{"formula": "Ti5NbIr6", "sg": "Immm", "case": "on the lattice of Ti5NbCo6", "xc": "HSE06 hybrid DFT", "calculated bandgap energy [eV]": 0.0}
{"formula": "trigonal TaNbN2", "sg": "#164", "case": "(11-20)-plane biaxial strain: -0.75%", "xc": "r2SCAN meta-GGA", "calculated bandgap energy [eV]": 0.0}
{"formula": "tetragonal K2LiAg3V2O8", "sg": "#81", "case": "+2% biaxial strain parallel to (001), zero out-of-plane strain", "xc": "GW (G₀W₀@r2SCAN)", "calculated bandgap energy [eV]": 3.4}
{"formula": "triclinic C10H8ClN3", "sg": "#2", "xc": "DSH", "calculated bandgap energy [eV]": 5.0}
{"formula": "Sc2AsSb", "sg": "R-3m", "case": "+1.5% biaxial strain in the (10-10) plane", "xc": "DFT (PBEsol)", "calculated bandgap energy [eV]": 0.0}
{"formula": "monoclinic C2H8ZnN2O4Te2", "sg": "#14", "case": "at a pressure of 8 GPa", "xc": "HSE06 hybrid DFT", "calculated bandgap energy [eV]": 2.9}
{"formula": "trigonal Mo2SSe3", "sg": "#156", "xc": "r2SCAN meta-GGA", "calculated bandgap energy [eV]": 0.8}
{"formula": "triclinic C10H6Cl2N2S2", "sg": "#2", "case": "at a pressure of 2 GPa", "xc": "HSE06+D3(BJ)", "calculated bandgap energy [eV]": 3.0}
{"formula": "rhombohedral barium orthovanadate", "sg": "#166", "case": "+2% biaxial strain parallel to (0001), zero out-of-plane strain", "experiment": "unstrained Ba3V2O8 (R-3m): optical gap = 3.57 eV (powder, diffuse reflectance edge)", "xc": "GW (G₀W₀@r2SCAN)", "calculated bandgap energy [eV]": 6.2}
{"formula": "hexagonal NaNbSe2", "sg": "#187", "case": "lattice parameters set to NaNbS2 values", "xc": "r2SCAN meta-GGA", "calculated bandgap energy [eV]": 0.7}
{"formula": "monoclinic ZnPbHg6S8", "sg": "#6", "xc": "GW (G₀W₀@r2SCAN)", "calculated bandgap energy [eV]": 1.0}
{"formula": "tetragonal Sr2Zn3Ga4Si", "sg": "#115", "xc": "PBEsol+D3", "calculated bandgap energy [eV]": 0.0}
{"formula": "orthorhombic silver thiophosphate", "sg": "#31", "case": "under uniaxial strain of -1.2% in the [010] direction", "experiment": "unstrained Ag3PS4 (Pmn21): band gap = 2.43 eV (powder, diffuse reflectance)", "xc": "GLLB-SC", "calculated bandgap energy [eV]": 2.3}
{"formula": "triclinic C12H14N4O6Hg", "sg": "#2", "case": "lattice parameters set to C12H14N4O6Zn values", "xc": "rVV10", "calculated bandgap energy [eV]": 2.2}
{"formula": "Ti6PdSn", "sg": "P-3", "xc": "BEEF-vdW", "calculated bandgap energy [eV]": 0.0}
{"formula": "monoclinic Li2PbSnS2Se2", "sg": "#3", "xc": "DFT-LDA", "calculated bandgap energy [eV]": 1.6}